Simulation summary

TiTaV2O5N (P1) | r²SCAN+U | density: 6.43 g/cm³ | energy above competing phases: 42 meV/atom
NaBaCdBi (F-43m) | HSE06 | theoretical band gap: 0.6 eV
orthorhombic Ag2SiTe3 (Cmc21, orthorhombic), temperature: 600, bands: hse06, carriers: holes, doping: 19 | AMSET without the carriers' screening of phonons (r²SCAN's bands fitted to HSE06's, with spin-orbit coupling) | Seebeck coefficient with 10¹⁹ holes per cm³ at 600 K by AMSET: 371 μV/K | peak power factor with holes at 600 K by AMSET: 19.2 μW/(cm K²) | peak power factor with holes at 600 K by AMSET along the best axis: 25.5 μW/(cm K²) | ratio of the best axis's peak power factor with holes at 600 K by AMSET to the worst axis's at that doping: 2.9 | peak figure of merit with holes at 600 K for an assumed lattice: 0.62
tetragonal Ni2Cu8Al (I4/mmm, tetragonal), pair: Cu Ni | a learned potential | cost of the cheapest exchange of two atoms by a learned potential, in cells that it relaxed and DFT didn't: 0.49 eV | height of the lowest other order in the smallest cells, or in any if it lies clearly below the crystal, by a learned potential, in cells that it relaxed and DFT didn't: 46 meV per atom
LiNbO3-type FeScO3 (R3c, rhombohedral) | r²SCAN+U | largest atomic moment: 3.91 μB | magnetisation: 0.00 T | lead of parallel spins over the best other order: -165 meV per magnetic atom; vs observed: ordered moment = 3.71 μB (for Fe, 5 K, neutron powder diffraction)
Pb3BiNiNb3O13 (P1), temperature: 300 | Boltzmann equation in r²SCAN (remark: without scattering by spins) | mean lattice thermal conductivity at 300 K by the Boltzmann equation in r2SCAN: 1.05 W/(m K) | lattice thermal conductivity in its worst direction at 300 K by the Boltzmann equation in r2SCAN: 1.01 W/(m K) | ratio of the best direction's lattice thermal conductivity to the worst's at 300 K by the Boltzmann equation in r2SCAN: 1.08
hexagonal AlTaN2 (P63/mmc, hexagonal), temperature: 300 | r2SCAN | lattice thermal conductivity in its best direction at 300 K by the Boltzmann equation in r2SCAN: 55.63 W/(m K) | mean lattice thermal conductivity with one isotope of each element at 300 K by the Boltzmann equation in r2SCAN: 48.80 W/(m K) | share of the heat-carrying phonons' scattering that is by four-phonon collisions at 300 K by the Boltzmann equation in r2SCAN: 2.7 % | free path beyond which half of the heat is carried at 300 K by the Boltzmann equation in r2SCAN: 74.3 nm | lattice thermal conductivity along a at 300 K by the Boltzmann equation in r2SCAN: 55.63 W/(m K) | lattice thermal conductivity along b at 300 K by the Boltzmann equation in r2SCAN: 55.63 W/(m K)
rhombohedral Y2Al3Ge (R-3m, rhombohedral) | r2SCAN | net moment: 0.0 μB/atom
monoclinic Li3Ti4O8 (Cm, monoclinic) | r²SCAN, from the optical spectrum | plasma energy of the free electrons: 2.22 eV
monoclinic CdZnP4 (Pc, monoclinic) | r2SCAN | energy of formation: -0.2 eV/atom
YIr2O6 (P-31m) | Boltzmann equation in r²SCAN (remark: without scattering by spins) | ratio of the best direction's lattice thermal conductivity to the worst's at 300 K by the Boltzmann equation in r2SCAN: 1.59 | lattice thermal conductivity in its worst direction at 300 K by the Boltzmann equation in r2SCAN: 7.09 W/(m K) | mean lattice thermal conductivity in r2SCAN at 300 K: 9.9 W/(m K)
Be3MnS4 (I-42m) | r2SCAN | volume: 16 Å³/atom